WCu (space group P-1) by r2SCAN => energy of formation 0.07 eV/atom
FeCoSi (space group Pnma) by PBEsol => energy of formation -0.45 eV/atom
Ga2SnTe (space group I-42d) by r2SCAN+rVV10 => energy of formation -0.17 eV/atom
Cs2Te (space group Fm-3m) by r2SCAN+rVV10 => energy of formation -1.24 eV/atom; vs measured: Cs2Te (Pnma): formation enthalpy -363 kJ/mol, or -1.254 eV per atom (at 298.15 K, by solution calorimetry)